Calculated properties

V2AgS4 [C2/m], double counting: fixed, kelvin: 600
functional: PBEsol+DMFT at 600 K with a fixed double counting, paramagnetic
paramagnet's gap by DMFT: 0.0 eV
mass enhancement by DMFT: 2.2
electronic heat capacity coefficient γ by DMFT, per formula unit: 53.3 mJ/(mol K²)
paramagnet's largest lasting local moment along one axis by DMFT: 1.1 μB
largest instantaneous local moment along one axis by DMFT: 2.05 μB

Cs2AgAuCl6 [C2/m]
functional: HSE
calculated least direct gap: 2.23 eV

Fe2O(PO4) [I41md]
functional: PBE0
magnetic moment: 0.0 μB per atom

TaO [Pm-3m]
functional: r²SCAN
shear modulus: 180 GPa
Young's modulus: 445 GPa

BaCaSn [P-62m]
functional: HSE
calculated band gap: 0.0 eV

Bi4Ag3La3 [I-43d]
functional: r2SCAN+rVV10
formation energy: -0.8 eV per atom

KAg2F6 [Aea2]
functional: r²SCAN
volume: 15 Å³ per atom

LaMn3Cr4O12 [Im-3]
functional: r²SCAN
formation energy: -2.5 eV per atom

delafossite CuSmO2
functional: r2SCAN+rVV10
remark: 4f moments left out
magnetic moment: 0.0 μB per atom

ThCI [C2/m]
functional: r²SCAN
volume: 28 Å³ per atom

YAH (yttrium orthoaluminate)
functional: HSE
calculated least direct gap: 5.70 eV

vanadium(III) oxyfluoride (VOF) [Pmn2_1]
functional: r²SCAN
largest atomic moment: 1.52 μB
magnetisation: 0.72 T
size of the spin polarisation at Fermi level: 100 %
lead of parallel spins over the best other order: 4 meV per magnetic atom

CsVCl6 [C2/c]
functional: GGA-PBE
density: 2.62 g/cm³
energy above competing phases: -3 meV/atom
cohesive energy: 3.15 eV/atom

UFeCsO5 [P-3m1]
functional: GGA-PBEsol
volume: 18 Å³ per atom

CaO6 [I4_1/amd]
functional: r²SCAN
magnetic moment: 0.0 μB per atom

Re2MoK2As3 [Amm2]
functional: GGA-PBE
volume: 25 Å³ per atom

Fr5I3BrCl [R3m]
functional: r2SCAN+rVV10
magnetic moment: 0.0 μB per atom

europium orthosilicate (Eu2SiO4) [C2/m], gap: HSE06, wavelength: 589, thickness: 500
functional: r2SCAN with independent particles and HSE06's gap, where absorption reaches 1 per μm
photon energy at which absorption reaches 1 per μm: 2.33 eV

Ba3Fe2PoO5 [P4/mmm]
functional: r²SCAN
largest atomic moment: 3.57 μB
magnetisation: 0.00 T
size of the spin polarisation at Fermi level: 0.0 %
lead of parallel spins over the best other order: -254 meV per magnetic atom

SnPb4Te5 [R-3m]
functional: HSE
calculated least direct gap: 0.93 eV
experiment: Pb0.8Sn0.2Te (alloy, Fm-3m): band gap = 0.21 eV (300 K, p-type, electrolyte contact, near-surface region, capacitance-voltage extrapolation)

lutetium tantalate (LuTaO4) [P-1]
functional: GGA-PBEsol
volume: 12 Å³ per atom
experiment: LuTaO4 (P2/c): volume = 11.92 Å³/atom (diffraction)

Ga3Ni2 [P-3m1]
functional: GGA-PBE
shear modulus: 65 GPa
Young's modulus: 165 GPa

boron oxyfluoride (BOF) [Amm2]
functional: r2SCAN+D4
volume: 11 Å³ per atom

NiCo2Ge [Cmcm]
functional: r²SCAN
formation energy: -0.1 eV per atom

Co2ThB2 [I4/mmm]
functional: GGA-PBE
volume: 13 Å³ per atom

CoCsBr3 [P6_3/mmc]
functional: r2SCAN+rVV10
density: 4.76 g/cm³

AlTlF6 [R-3]
functional: PBE0
volume: 14 Å³ per atom

TlRbBr3 [Fm-3m]
functional: HSEsol
formation energy: -1.2 eV per atom

TiVMn [Imma]
functional: r²SCAN
density: 5.92 g/cm³
energy above competing phases: 12 meV/atom
states at Fermi level: 0.41 per eV per atom

Co2Li2GeO5 [P-1], pH: 7
functional: a Pourbaix diagram (r2SCAN+U, with tabulated energies of ions and oxides)
driving force to decompose in water at pH 7 and 1.23 V: 0.25 eV per atom
share of its atoms other than O and H that dissolve or leave as gas at pH 7 and 1.23 V: 60 %
volume of the solids with oxygen that it turns into at pH 7 and 1.23 V, over its own: 0.7

PtGeS [Pca2_1]
functional: r²SCAN
density: 9.70 g/cm³
energy above competing phases: -213 meV/atom
cohesive energy: 4.85 eV/atom

ZrAuZn [P63/mmc]
functional: r²SCAN
magnetic moment: 0.0 μB per atom